1. SnPbF2Br2 in Pm: HSE06 (remark: doubtful: it includes the strain energy of another functional's geometry) ΔE_mix vs. P21/m SnFBr and P21/m PbFBr 0.265 meV per atom
2. wurtzite GaN in P63mc, -2.4% uniaxial strain along [1-100]: PBEsol atomic volume 11.2 Å^3/atom; vs measured: unstrained GaN (P63mc): volume = 11.52 Å³/atom (diffraction)
3. BeCaSSe in P3m1: PBEsol ΔHf -1.05 eV per atom
4. Mg4Pt3AuAlGa in P1: HSE06 calculated band gap 0.00 eV
5. strontium titanium oxide (SrTiO3) in Imma: Hartree-Fock (remark: doubtful) atomic volume 11.9 Å^3/atom; vs measured: SrTiO3 (Pm-3m): volume = 11.91 Å³/atom (diffraction)
6. ordered Mg0.5Cd0.5Se in R3m: r2SCAN ΔHf -1.11 eV per atom
7. BaCaMgAu2 intermetallic in I-4m2: PBEsol bulk elastic modulus 45 GPa
8. ordered K0.5Na0.5InBr2 in P2/m: PBEsol atomic volume 32.8 Å^3/atom